{"formula": "Mo₃MnInSnC₂", "sg": "P3m1", "case": "superlattice with a 1 + 1 repeat", "xc": "r2SCAN", "calculated VBM–CBM gap [eV]": 0.00}
{"formula": "Ca2MgBeSb2H2", "sg": "P3m1", "case": "3 + 3 superlattice", "xc": "CAM-B3LYP", "remark": "doubtful: the k-mesh, or the interpolation on it, may be too coarse", "calculated VBM–CBM gap [eV]": 4.02}
{"formula": "ZrSeHI", "case": "sheet", "xc": "HSEsol", "calculated VBM–CBM gap [eV]": 2.54}
{"formula": "CoAgPtNiAl4", "sg": "Pmm2", "case": "2 + 2 superlattice", "xc": "MGGAC", "density of electronic states g(E) within roughly 0.4 eV on either side of the Fermi level [states/eV per atom]": 0.370}
{"formula": "Ti₄AlGaO₂", "sg": "P6̄m2", "case": "superlattice with a 1 + 1 repeat", "xc": "r²SCAN+D3(BJ)", "density of electronic states g(E) within roughly 0.4 eV on either side of the Fermi level [states/eV per atom]": 0.587}
{"formula": "CaIrPtSiGe", "sg": "P2₁/m", "case": "superlattice with a 2 + 2 repeat", "xc": "HSE12s", "density of electronic states g(E) within roughly 0.4 eV on either side of the Fermi level [states/eV per atom]": 0.275}
{"formula": "ordered Mg₀.₅Zn₀.₅O", "sg": "P3m1", "case": "superlattice with a 3 + 3 repeat", "xc": "HSE06", "incompressibility [GPa]": 135}
{"formula": "scheelite-type calcium molybdenum oxide", "xc": "HSE06", "hole effective mass (harmonic mean over directions) [m_e]": 2.126}
{"formula": "Hf₂RuRh", "sg": "P4/mmm", "case": "superlattice with a 1 + 1 repeat", "xc": "PET-OMat-S (machine-learned potential)", "heat of formation [eV/atom]": -0.82}
{"formula": "Zr2CuRh", "sg": "Cmmm", "case": "1 + 1 superlattice", "xc": "MACE-MPA-0 (machine-learned potential)", "incompressibility [GPa]": 125}
{"formula": "MgAuB4", "sg": "P6/mmm", "case": "1 + 1 superlattice", "xc": "PBEsol", "density of electronic states g(E) within roughly 0.4 eV on either side of the Fermi level [states/eV per atom]": 0.285}
{"formula": "Li₄SiGeTe₆", "sg": "Pmm2", "case": "superlattice with a 1 + 1 repeat", "xc": "optB88-vdW", "remark": "doubtful: the gap is so narrow that the bands may be crossed or inverted", "calculated VBM–CBM gap [eV]": 0.04}
{"formula": "Y₄N", "sg": "C2/c", "xc": "r2SCAN", "mean bond length at the N site for 4-fold coordination [Å]": 2.223}
{"formula": "In₃Ga₃P₄As₂", "sg": "C222", "case": "superlattice with a 2 + 2 repeat", "xc": "r2SCAN", "heat of formation [eV/atom]": -0.41}
{"formula": "Ti₂Cu₃Ag₃", "sg": "P2₁/m", "case": "superlattice with a 2 + 2 repeat", "xc": "PBEsol", "density of electronic states g(E) within roughly 0.4 eV on either side of the Fermi level [states/eV per atom]": 0.664}
{"formula": "BaSiGe", "sg": "P2/c", "case": "superlattice with a 2 + 2 repeat", "xc": "LDA", "calculated VBM–CBM gap [eV]": 0.00}
{"formula": "Na₂SrCaSb₂", "sg": "P4̄m2", "case": "superlattice with a 1 + 1 repeat", "xc": "HSE06", "average volume per atom [Å^3/atom]": 35.2}
{"formula": "Mn2Ir5Rh5", "sg": "Pmma", "case": "2 + 2 superlattice", "xc": "r2SCAN", "magnetization M [μ_B/atom]": 0.35}
{"formula": "Ti₆TlInN₂", "sg": "P4/mmm", "case": "superlattice with a 2 + 2 repeat", "xc": "r²SCAN-L", "density of electronic states g(E) within roughly 0.4 eV on either side of the Fermi level [states/eV per atom]": 1.077}
{"formula": "BaSrMg₂O₈", "sg": "C2", "case": "superlattice with a 1 + 1 repeat", "xc": "MACE-MPA-0 (machine-learned potential)", "heat of formation [eV/atom]": -1.76}
{"formula": "MoPtSi", "sg": "Pnma", "xc": "SOGGA", "remark": "doubtful: it includes the strain energy of another functional's geometry", "heat of formation [eV/atom]": -0.58}
{"formula": "ordered ZrIn₀.₅Ga₀.₅", "sg": "Cmmm", "xc": "r²SCAN+rVV10", "density of electronic states g(E) within roughly 0.4 eV on either side of the Fermi level [states/eV per atom]": 0.602}
{"formula": "CuAgSc₂S₄", "sg": "I4̄", "case": "superlattice with a 1 + 1 repeat", "xc": "HSE06", "average volume per atom [Å^3/atom]": 22.7}
{"formula": "CdCN₂ (cadmium carbodiimide)", "sg": "R3̄m", "xc": "DD-PBE0+SOC", "calculated VBM–CBM gap [eV]": 4.32}
{"formula": "LaBr₂I", "sg": "P2₁/m", "xc": "PBEsol", "incompressibility [GPa]": 29}
{"formula": "TiCu₂", "sg": "P6/mmm", "xc": "HSE06", "calculated VBM–CBM gap [eV]": 0.00}
{"formula": "AgAuF₄ (silver tetrafluoroaurate)", "sg": "Pmmm", "case": "superlattice with a 1 + 1 repeat", "xc": "SCAN+rVV10", "remark": "doubtful: it includes the strain energy of another functional's geometry", "heat of formation [eV/atom]": -1.07}
{"formula": "K₂Al₂SeS₃", "sg": "Cm", "xc": "AM05", "remark": "doubtful", "electron band mass [m_e]": 0.40}
{"formula": "IrCo₃", "sg": "Imm2", "xc": "HSE12s", "calculated VBM–CBM gap [eV]": 0.00}
{"formula": "Ti2TaMoGeSi", "sg": "P4mm", "case": "1 + 1 superlattice", "xc": "r2SCAN", "calculated VBM–CBM gap [eV]": 0.00}
{"formula": "L12 Pt₃Al", "xc": "PBEsol", "heat of formation [eV/atom]": -0.71, "expt.": "Pt3Al (P4/mbm): formation enthalpy = -280 kJ/mol (quoted from the de Boer 1988 and Pretorius 1991 compilations)"}
{"formula": "PbSiGe₆C₂", "sg": "Imm2", "case": "superlattice with a 1 + 1 repeat", "xc": "r2SCAN", "remark": "doubtful", "density of electronic states g(E) within roughly 0.4 eV on either side of the Fermi level [states/eV per atom]": 0.231}